Computed values

| Compound | Symmetry | observed | Functional | Atomic volume [Å^3/atom] |
|---|---|---|---|---|
| Li7ONTe | Ima2 | - | r²SCAN | 12.4 |
| KAu₃S₂ | P6₃mc, hexagonal | - | HSEsol | 27.9 |
| LuCu2ScS4 | P3m1 | - | HSEsol | 18.5 |
| GdZnI₅ | C2/m, monoclinic | - | r2SCAN+rVV10 | 40.3 |
| CaLu₂O₄ | Cmcm, orthorhombic | CaLu2O4 (Pnma): volume = 13.29 Å³/atom (diffraction) | r²SCAN | 13.3 |
| BaCu(SeO3)2 | C2/c | volume = 16.47 Å³/atom (diffraction) | r²SCAN | 16.6 |
| Gd4AuBi3 | Pm-3m | - | r²SCAN | 31.3 |
| WGaB | Cmcm, orthorhombic | - | r²SCAN | 11.6 |
| TlBi₂O₄I | P4/mmm, tetragonal | - | r2SCAN+rVV10 | 18.3 |
| ZnGaSbTe | R3m, rhombohedral | - | r2SCAN+rVV10 | 28.3 |
| LiWO₂ | F-43m, cubic | - | r²SCAN | 9.2 |
| CsRbO | P2/m, monoclinic | - | r²SCAN | 32.0 |